First-principles data

Compound; Space group; Case; Functional; Calculated maximum gap around the Fermi energy [eV]; Calculated energy gap between occupied and unoccupied states [eV]; experiment
ordered In0.5Al0.5Sb; P3m1; -; HSE06@PBE; 1.020; 1.020; -
2H-silicon carbide; P63mc; neutral carbon vacancy, simulation box of 48 atoms; revTPSS; 1.668; 0.000; undoped SiC (2H, P63mc): band gap = 3.3 eV (indirect)
Na2Ta4O11; R-3c; Ag substituting for Na, 1 in 4; DFT (r2SCAN); 3.336; 3.336; undoped Na2Ta4O11 (R-3c): band gap = 4.3 eV (powder)
ferroelectric orthorhombic hafnium oxide; -; substitutional phosphorus on the oxygen site (3-fold site), site fraction 1/16; optB88-vdW; 1.694; 0.580; undoped HfO2 (monoclinic, P21/c): band gap = 5.7 eV